Computed values

formula, space group, case, experiment, theory, remark, result
Co3YB2, "P6/mmm, hexagonal", -, -, r2SCAN, -, shear modulus 139 GPa; Young's modulus 340 GPa
Cu4O9P2, "P-1, triclinic", -, -, r2SCAN, -, shear modulus 42 GPa; Young's modulus 108 GPa
Y6CN2, "C2/m, monoclinic", -, -, r2SCAN+rVV10, -, density 4.89 g/cm³; energy above competing phases 40 meV/atom; cohesive energy 5.83 eV/atom; states at Fermi level 0.47 per eV per atom
Mn5Si3O12, "I41/a, tetragonal", -, -, r2SCAN+U, -, energy of formation -2.5 eV/atom
Ti2ZnAl, P4/mmm, -, -, PBEsol, -, volume 15 Å³/atom
GeAs2Se4, "R-3m, rhombohedral", -, -, DD-RSH-CAM with spin-orbit coupling, -, computed band gap 0.6 eV
orthorhombic Sr2Ge, Pnma, (001) surface, -, RPBE, -, adsorption energy of H by RPBE 0.02 eV
Ga2SrSe4, "Cccm, orthorhombic", -, -, DD-r2SCANH with spin-orbit coupling, -, computed band gap 3.2 eV
InZnPd, "Pnma, orthorhombic", (102) face, -, r2SCAN, -, surface energy 1.0 J/m2
Ag2Ti6O13, C2/m, no spin, -, r2SCAN, -, energy of formation -2.9 eV/atom
Nb7Fe6, R-3m, -, -, r2SCAN+rVV10, -, net moment 0.0 μB/atom
Rh5Ge3, Pbam, (111) surface, -, r2SCAN, -, surface energy 1.8 J/m2
ordered HgSe0.8S0.2, "R3m, rhombohedral", -, -, r2SCAN, -, net moment 0.0 μB/atom
Hf3CeO8, "P1, triclinic", lanthanum at the cerium position (LaCe), -, "the study of a defect (r2SCAN, against HSE06's band edges, with one trapped carrier's self-interaction removed)", -, "defect's formation energy in mid-gap, under the growth that favours it 0.71 eV"
Ir2S7, "Pmmn, orthorhombic", -, -, r2SCAN+rVV10, -, volume 22 Å³/atom
BiPd6Fe, "Fm-3m, cubic", -, -, r2SCAN, -, density 11.87 g/cm³; energy above competing phases 41 meV/atom; cohesive energy 4.10 eV/atom; states at Fermi level 0.18 per eV per atom
Ta7BiO19, "P-6c2, hexagonal", -, volume 12.43 Å³/atom (diffraction), r2SCAN, -, volume 12 Å³/atom
ZnNi5Fe4, "Pmmm, orthorhombic", -, -, r2SCAN, the magnetic order is undecided, largest atomic moment 3.02 μB; magnetisation 1.50 T; size of the spin polarisation at Fermi level 47 %; lead of parallel spins over the best other order 3 meV per magnetic atom
Zr3La2O9, "C2/m, monoclinic", -, -, r2SCAN+rVV10, -, net moment 0.0 μB/atom
AgIr7N16, P1, (11-1) surface, -, r2SCAN, -, surface energy 0.8 J/m2
ordered Sn0.5Si0.5S2, "I-4, tetragonal", -, -, HSE06, -, computed least direct gap 3.44 eV; computed band gap with spin-orbit coupling 3.38 eV
ordered Hg0.8Cd0.2Se0.8S0.2, "Imm2, orthorhombic", (010) face, -, r2SCAN, -, surface energy 0.2 J/m2
Sc5Sb2Te2, "Cmce, orthorhombic", -, -, r2SCAN+rVV10, -, bulk modulus 74 GPa
YTe2S, Cmcm, -, -, r2SCAN+D4, -, shear modulus 26 GPa; Young's modulus 65 GPa
double perovskite TaScCa2O6, -, -, -, r2SCAN, -, shear modulus 98 GPa; Young's modulus 247 GPa
HgNO3, "P21, monoclinic", -, -, r2SCAN, -, bulk modulus 18 GPa
GdGaO3, Pnma, (121) surface, -, r2SCAN, -, adsorption energy of whole H2 in r2SCAN -0.14 eV
Ta11RuSi24, C2, (21-1) surface, -, PBEsol, -, surface energy 2.2 J/m2
diamond cubic Si, "Fd-3m, cubic", -, "smallest direct gap 3.35 eV (diamond, 0 K, at zone centre)", HSE06, -, computed least direct gap 3.31 eV
TiTe4, "P4/mcc, tetragonal", -, -, r2SCAN+rVV10, -, density 6.34 g/cm³; energy above competing phases 24 meV/atom; cohesive energy 3.46 eV/atom; states at Fermi level 0.29 per eV per atom
Th5Pd2, C2/c, -, -, LDA, -, net moment 0.0 μB/atom
Ba7B4Se13, "C2/c, monoclinic", (010) face, -, r2SCAN+rVV10, -, surface energy 0.3 J/m2